DFT results

Ni2Ti2Zn3 in R-3m, No. 166, (0001)-oriented surface, thickness t = 12.4 Å | r2SCAN meta-GGA | surface energy σ 1.3 J m-2
La2PdO2 in I4/mmm, (100) surface, 3.9 Å film | r2SCAN meta-GGA | avg. NN distance rNN 2.421 angstrom | film thickness (nucleus to nucleus) 3.498 angstrom | shortest interatomic distance 2.262 angstrom
LiNi2Si, thin film exposing the (110) face, around 10 Å in thickness | DFT-LDA | work function Φ 4.3 eV
Cr2O3 (chromia) in Immm, No. 71 | SOGGA (remark: not the ground state) | atomic volume 10 Å³/atom [experiment: Cr2O3 (R-3c): volume 9.64 Å³/atom (diffraction)]
Ti6MoCo5 in Cmmm, (010) surface, 12.5 Å film | r²SCAN+rVV10 | average DOS within approximately ±0.2 eV of the Fermi level 0.692 states/eV per atom
TlOCl (thallium oxychloride), I_Cl defect in a sheet, 1 out of 8 | HSE06 hybrid DFT (remark: doubtful) | ionization potential (IP) 8.0 eV
AlCCrZr in P-6m2, No. 187, (11-20)-oriented surface, thickness t = 7.7 Å | r2SCAN meta-GGA | average DOS within approximately ±0.2 eV of the Fermi level 0.509 states/eV per atom | DOS spin polarization near EF 8.92 % | largest on-site spin moment 2.561 Bohr magnetons
Co8NiPt2 in Cm, No. 8 | PET-OMat-S (machine-learned potential) | atomic volume 12 Å³/atom
Ag2CrGaF8 in Cmmm | HSE06 hybrid DFT | theoretical largest energy gap near the Fermi level 4.051 eV | theoretical HOMO-LUMO energy gap ΔEHL 4.051 eV | largest on-site spin moment 2.556 Bohr magnetons
Ca3PdZn8 in C2/m, No. 12 | MACE-MPA-0 (machine-learned potential) | atomic volume 19 Å³/atom
C2Hf3Sn2Zr in P3m1, No. 156 | PET-MAD-S 1.6 (machine-learned potential) | enthalpy of formation -0.9 eV per atom
CuGaPt4 in C2/m, No. 12, (110)-oriented surface, thickness t = 10.8 Å | r2SCAN meta-GGA | avg. NN distance rNN 2.558 angstrom | film thickness (nucleus to nucleus) 9.622 angstrom | shortest interatomic distance 2.502 angstrom
MnSe (manganese selenide) in P63/mmc, No. 194 | PBEsol+SOC (remark: not the ground state) | theoretical energy gap 0.0 eV [experiment: MnSe (NaCl type, Fm-3m): band gap 2.5 eV]
CrV5W2 in I4/mmm, No. 139, (100)-oriented surface, thickness t = 4.2 Å | DFT (PBEsol) (remark: doubtful) | average DOS within approximately ±0.2 eV of the Fermi level 1.596 states/eV per atom
AsMgPd2, thin film exposing the (001) face, slab thickness of about 8 Å, indexed in the ordered cell, Mg atoms nearest the surface replaced with Cd | HSE12s | average DOS within approximately ±0.2 eV of the Fermi level 0.375 states/eV per atom
Sr2Mg3Ag2 in C2/m, Au substituting for Mg (next to 4 Ag and 2 Mg), 1 in 12 | DFT (PBEsol) | average DOS within approximately ±0.4 eV of the Fermi level 0.532 states/eV per atom
Co2Cu5 in Immm, No. 71, (100)-oriented surface, thickness t = 3.7 Å | MS0 (remark: doubtful) | DOS spin polarization near EF -40.22 %
SiTe (silicon monotelluride) in Cmc21, No. 36, 2D sheet, 2-layer | rVV10 | theoretical energy gap 0.3 eV [experiment: bulk SiTe (amorphous): optical gap 1.24 eV (mobility edge to mobility edge transition, pump-probe reflectivity)]
CuGdGe in P63/mmc, No. 194 | r2SCAN meta-GGA | softest optical mode frequency at q = 0 (negative if unstable) 41.12 cm⁻¹
NbVI6 in P-31m, neutral H interstitial, 24-atom cell | PBE0 (remark: doubtful) | theoretical largest energy gap near the Fermi level 1.706 eV | theoretical HOMO-LUMO energy gap ΔEHL 1.706 eV
InMg3Zn2 in P4/mmm, No. 123, (110)-oriented surface, thickness t = 9.2 Å | r2SCAN meta-GGA | work function Φ 3.8 eV
GaNi2V in I4/mmm, No. 139, (100)-oriented surface, thickness t = 7.8 Å | HSE06 hybrid DFT | work function Φ 4.6 eV
CoFeGaRu in F-43m, No. 216 | r2SCAN meta-GGA | average DOS within approximately ±0.4 eV of the Fermi level 0.588 states/eV per atom | DOS spin polarization near EF -21.96 % | largest on-site spin moment 3.016 Bohr magnetons
Ru3Sn2S2 in R-3m | optB88-vdW | average DOS within approximately ±0.4 eV of the Fermi level 1.027 states/eV per atom